crystal  symmetry  case  theory  remark  result  measured
CdS (cadmium sulfide)  P3̄m1, No. 164  antimony substituting for cadmium, on 1 of 18 sublattice sites  B3LYP  -  theoretical largest eigenvalue gap in the neighborhood of the Fermi level 0.855 eV; theoretical energy separation between the highest filled and lowest empty states 0.000 eV; net magnetic moment of the simulation cell (spin only) 0.999 μB; largest local magnetic moment (spin contribution) 0.061 μB  undoped CdS (P63mc): band gap 2.4 eV (295 K)
NbW₂MoS₈  P3m1, No. 156  neutral molybdenum-on-tungsten antisite defect (site 1 of 2), supercell size: 36 atoms  LDA  doubtful  electronic density of states near the Fermi level (within about 0.4 eV) 0.188 states/eV per atom  -
AlBNP  P3m1, No. 156  zinc substituting for aluminum, on 1 of 9 sublattice sites  PBE+D3(BJ)  doubtful  net magnetic moment of the simulation cell (spin only) 1 μB  -
Ge₃C  P6̄m2, No. 187  neutral vacant germanium site (site 3 of 3), supercell size: 32 atoms  r2SCAN  -  average outward relaxation of the first-neighbor shell around the defect -0.443 angstrom; largest host-atom relaxation distance 0.467 angstrom  -
Nb₄InC₃  P6₃/mmc, No. 194  -  PBEsol  -  cell length a 3.140 angstrom; c-axis lattice parameter 24.75 angstrom  -
3C-silicon carbide(110)  -  6.2 Å layer with hydrogen surface passivation  PBE0@PBE  -  theoretical E_gap 4.09 eV  bulk SiC (F-43m): band gap 2.42 eV (2 K)
In3Se2S  Cm  sheet, 1 layer  PBE+D3(BJ)  -  CBM effective mass 0.21 m₀  -
Zr2SnGeO8  I-42m  -  MACE-MPA-0 (machine-learned potential)  -  incompressibility 205 GPa  -
CuZnSTe  R3m, No. 160  -  PBEsol+D3(BJ)  -  electronic density of states near the Fermi level (within about 0.2 eV) 0.406 states/eV per atom; average electron speed at the Fermi level 4.676 10⁵ m/s  -
InAlO₃  P6₃/mmc, No. 194  silicon substituting for aluminum, on 1 of 6 sublattice sites  PBE+D3(BJ)  doubtful: it includes the strain energy of another functional's geometry  substitutional energy 2.59 eV  -
ordered SnS₁.₂₅Se₀.₇₅  Cm, No. 8  -  PBEsol  -  mean nearest-neighbour (NN) distance of tin for a coordination number of 6 2.626 angstrom  -
Li₄AgCuSb₂  R3m, No. 160  -  SevenNet-l3i5 (machine-learned potential)  -  average volume per atom 17.2 Å^3/atom  -
CdMg₂Zn₂Te₅  Pm, No. 6  -  PBEsol  -  harmonic average of the effective mass of holes over crystal directions 0.300 m₀; energy relative to the composition-weighted average of CdZn₄Te₅ and CdMg₄Te₅ in their Cm forms 11.41 meV/atom  -
SnHgSeTe  Pm  Ga substituting for Hg (next to 1 Se and 5 Te), under -1.6% of biaxial strain in the (100) plane ({100} on the underlying tetragonal axes), 1 in 8  rVV10  -  electronic density of states near the Fermi level (within about 0.4 eV) 0.360 states/eV per atom  -
Ge2Si3  C2/m  (100) surface, 9.8 Å film, hydrogen-capped  PBE0@PBE  -  conduction band minimum below the vacuum level 2.77 eV  -
bct tin  I4/mmm, No. 139  substitutional indium dopant, on 1 of 32 sublattice sites  PBE  doubtful: it includes the strain energy of another functional's geometry  substitutional energy 0.02 eV  -
CsRbTiF6  P3m1  (11-20) surface, 6.0 Å film  HSE06  -  IP 9.22 eV  -
BiSbSeTe₂  R3m, No. 160  two-dimensional (2D) nanosheet, layer count 1  PBE+D3(BJ)  doubtful  conduction band minimum below the vacuum level 4.68 eV  -
Ga3Al2As4Sb  Imm2  (010) surface, 4.1 Å film  PBE  -  nearest-neighbor distance averaged over all atoms 2.446 angstrom; extent of the slab's atomic coordinates along the surface normal 2.963 angstrom; minimum distance between any two atoms 2.407 angstrom  -
Na4Mg2SeS3  Fmm2  -  PBE0  -  theoretical E_gap 4.39 eV  -
alpha-cristobalite silica(001)  P4₁2₁2, No. 92  5.2 Å thick film  LDA  -  surface energy σ 2.29 J m⁻²  SiO2 (amorphous, fused silica): mean surface energy 0.3 J/m² (approximate, solid-vapour)
MgZn2-type HfAl₂(101̄0)  -  4.5 Å thick film  PBEsol  -  surface energy σ 1.84 J m⁻²  -
Nb₅VSn₂  P4̄m2, No. 115  -  PBE  -  average volume per atom 18.3 Å^3/atom  -
InAlN2  P3m1  (11-20) surface, 6.6 Å film  PBEsol  -  theoretical lowest direct band-gap energy E_dir 1.182 eV  Al0.5In0.5N (alloy, wurtzite, P63mc): optical gap 2.56 eV (film, sputtered on sapphire, degenerate n-type 10^20-10^21 cm-3, Burstein-Moss shifted)
2H-tungsten disulfide  -  two-dimensional (2D) nanosheet, layer count 1  r2SCAN+D3(BJ)  -  energy of cleavage 0.46 J m⁻²  -
cubic diamond (carbon)  -  (111)-oriented surface, 4.1 Å layer with hydrogen surface passivation  r2SCAN  -  IP 4.19 eV  -
CuPt-ordered Ga₀.₅Al₀.₅As(112̄0)  R3m, No. 160  16.1 Å thick film  HSE06@PBE  -  conduction band minimum below the vacuum level 3.94 eV  -
MoWReS₅Se  -  two-dimensional (2D) nanosheet  WC  doubtful  electronic density of states near the Fermi level (within about 0.4 eV) 0.456 states/eV per atom  -
B₄N₃P  R3̄m, No. 166  two-dimensional (2D) nanosheet, layer count 1  PET-MAD-S 1.6+D3(BJ) (machine-learned potential)  -  enthalpy of formation -0.79 eV/atom  -
Janus PtSSe  -  chlorine substituting for sulfur, 25% Cl doping  r2SCAN+rVV10  -  electronic density of states near the Fermi level (within about 0.4 eV) 0.303 states/eV per atom  -
CoNiAl₂  -  film with its surfaces parallel to the (110) planes, about 10 Å thick, with manganese in place of the outermost aluminum  PBEsol  -  electronic density of states near the Fermi level (within about 0.2 eV) 0.669 states/eV per atom; DOS spin polarization near E_F -6.80 %; largest local magnetic moment (spin contribution) 3.629 μB  -
HfZrCo₂Ni₂Si₄  C2/m, No. 12  -  r2SCAN  -  mean nearest-neighbour (NN) distance of hafnium for a coordination number of 16 2.956 angstrom; mean nearest-neighbour (NN) distance of zirconium for a coordination number of 16 2.956 angstrom  -